Simulation summary

r²SCAN+rVV10 run on BeZn3Te4 (space group I-42m), (102) facet finished: specific surface energy = 0.47 J/m²
DFT (r2SCAN) run on Cu4Nb5Si4 (space group I4/m) finished: crystal density = 7.42 g/cm3, energy above the convex hull of competing phases = -13 meV atom⁻¹, E_coh = 5.65 eV/atom, DOS at E_F = 0.28 per eV per atom
Boltzmann equation in r²SCAN+rVV10 run on ordered Bi2Te2.5S0.5 (space group Cm) finished: coherence fraction κ_C/(κ_P + κ_C) at 300 K from r2SCAN BTE calculations = 11.85 %, κ_L,max/κ_L,min at 300 K (r2SCAN, BTE) = 3.17, lattice thermal conductivity along the least conductive direction at 300 K (BTE, r2SCAN) = 0.45 W/(m K), mean phonon Γ/ω at 300 K (r2SCAN BTE) = 3.57 %, orientation-averaged phonon thermal conductivity at 300 K from r²SCAN Boltzmann transport calculations = 1.06 W/(m K)
DFT (r2SCAN) run on Zn2SiO4 (space group Pnma) finished: atomic volume = 10.6 Å³ per atom [experiment: Zn2SiO4 (R-3): volume 12.46 Å³/atom (diffraction)]
hybrid DFT (HSE06) run on Li4BaP2 (space group R-3m) finished: calculated band gap E_g = 1.35 eV
Boltzmann equation in PET-MAD, on a structure that the potential relaxed and DFT didn't, with Ga's mass set to 49.4 run on GaPO4 (space group Cmcm), temperature: 300, mass of: Ga, mass: 49.4 finished: relative coherence contribution to the lattice thermal conductivity at 300 K (BTE, machine-learned potential, mass of one element modified) = 4.24 %, proportion of heat-carrying phonon scattering due to 4-phonon interactions at 300 K (Peierls-Boltzmann equation, machine-learning force field, one element assigned a different mass) = 8.9 %, phonon MFP at 50% κ_L accumulation at 300 K from the MLIP-based BTE with the atomic mass of one element modified = 25.4 nm, a-axis lattice thermal conductivity at 300 K (BTE, machine-learned potential, atomic mass of one element modified) = 11.22 W/(m K), κ_ph,b (300 K, BTE with an ML potential, modified mass for one atomic species) = 9.09 W/(m K), phonon thermal conductivity in the c direction at 300 K from the Boltzmann transport equation using a machine-learned interatomic potential, with one element's mass altered = 6.10 W/(m K)
DFT (r2SCAN) run on Cr2GaC (space group P63/mmc), (10-11) surface finished: specific surface energy = 2.00 J/m²
DFT (r2SCAN) run on ordered Mg0.5Cd0.5Te (space group R3m), (01-15) facet (remark: may be polar) finished: specific surface energy = 0.45 J/m²
DFT (r2SCAN) run on Lu2S3 (space group R-3c) finished: mean sound velocity (Debye average) = 2.63 km/s, longitudinal sound velocity along the fastest direction = 4.67 km/s, slowest speed of sound in any crystal direction = 2.16 km/s, acoustic impedance Z (polycrystal) = 28.3 MRayl, κ_min (Cahill, 300 K) = 0.59 W/(m K)
DFT (r2SCAN) run on Sc6Ni2Pd (space group Immm), (111) surface, no spin finished: E_vac − E_F = 3.59 eV
DFT (r2SCAN) run on Sc6GeSe5 (space group C2/m) finished: ρ(300 K) for 8 nm × 8 nm wire (r2SCAN, SOC-corrected where applicable) = 50.2 uOhm cm, r2SCAN Drude scattering time τ of electrons at 300 K, including any SOC correction = 9.7 fs, phonon contribution to the resistivity at 77 K from Ziman's formula with the r2SCAN functional and any spin-orbit coupling (SOC) correction = 4.11 uOhm cm, unscreened free-carrier plasma energy (r2SCAN meta-GGA, any SOC correction included) = 4.13 eV, (1/ρ)(dρ/dT) of the phonon-limited resistivity at 300 K in r2SCAN with any SOC correction = 0.368 % per K, resistivity along the most resistive direction divided by that along the least resistive (r²SCAN, any spin-orbit correction included) = 1.18
DFT (r2SCAN) run on Nb7Sr6O21 (space group R-3) finished: spin polarization of the current (negative for minority spin) = 0.00 %, lowest plasma frequency ω_p along any direction = 3.68 eV, max. eigenvalue of the ω_p tensor = 3.76 eV, resistivity–mean free path product = 20.7 10⁻¹⁶ Ω m², minimum ρλ over the transport axes = 20.2 10⁻¹⁶ Ω m², ρλ figure of merit along the least favorable axis = 21.6 10⁻¹⁶ Ω m²
DFT (r2SCAN) run on PbSb2O6-type CaSb2O6 (space group P-31m) finished: LTC in the direction of easiest heat flow at 300 K from the phonon Boltzmann equation at the r2SCAN level = 16.06 W/(m K)
r²SCAN+rVV10 run on BiMg3Sb (space group P3m1) finished: minimum optical vibrational frequency = 68 1/cm, maximum phonon frequency ω_max at Γ (with NAC) = 250 1/cm
an independent-particle absorption spectrum (r²SCAN+U+rVV10) run on Mo2Rb3Br9 (space group P63/mmc) finished: theoretical maximum solar cell efficiency for a film 30 nm thick = 0.4 %
r²SCAN+rVV10 run on Bi2BaO4 (space group C2/m) finished: LTC in the direction of easiest heat flow at 300 K from the phonon Boltzmann equation at the r2SCAN level = 5.06 W/(m K)